| Crystal | Symmetry | Method | Atomic volume [Å³ per atom] | observed |
|---|---|---|---|---|
| Lu2NiSn6 | Cmmm | PBE | 23.9 | volume = 23.24 Å³/atom (diffraction) |
| orthorhombic KSc2F7 | Cmmm, #65 | r2SCAN | 14.0 | - |